Computed values

RhAuCd4 in No. 123 by r2SCAN-L → formation energy from the elements -0.11 eV atom⁻¹
Mn2Al4GaGe in No. 187, 1/1 superlattice by PBEsol → density 5.215 g/cm3, average distance from each atom to its closest neighbor 2.471 Å, unit cell dimension a 4.089 Å, c-axis length 7.919 Å, average distance d_avg from Ge to the 3 nearest atoms 2.361 Å, average distance d_avg from Ga to the 3 nearest atoms 2.361 Å
YCo2Si in No. 63 by PBEsol → D(E) averaged from about 0.4 eV below to about 0.4 eV above E_F 0.751 states/eV per atom
Na2Sr2ZnHgBi2 in P-4m2, 2 + 2 superlattice by r²SCAN → harmonic average of the effective mass of holes over crystal directions 0.244 m_e
Ba4Hg3Ga in No. 25 by HSE03 → D(E) averaged from about 0.4 eV below to about 0.4 eV above E_F 0.827 states/eV per atom
zinc-blende ZnSe in F-43m by Stillinger-Weber (force field) → mean atomic volume 22.8 A^3/atom [measured: volume = 22.76 Å³/atom (diffraction)]
WB2 in R-3m by MACE-MPA-0 (machine-learned potential) → mean atomic volume 9.3 A^3/atom [measured: WB2 (P6/mmm): volume = 8.03 Å³/atom (diffraction)]
TaNbN2 in No. 57, 2/2 superlattice by rev-vdW-DF2 → D(E) averaged from about 0.4 eV below to about 0.4 eV above E_F 0.196 states/eV per atom
Sc4AuCu2Cd in No. 166 by r2SCAN+D3(BJ) → formation energy from the elements -0.43 eV atom⁻¹
Ga4AsPSb2 in No. 12, 1/1 superlattice by r²SCAN (remark: doubtful: it includes the strain energy of another functional's geometry) → formation energy from the elements 0.01 eV atom⁻¹
RbHTe in P21/m by PBEsol → electron effective mass 0.38 m_e
Na2SrCaSb2 in No. 115, 1/1 superlattice by r²SCAN (remark: doubtful) → electron effective mass 0.60 m_e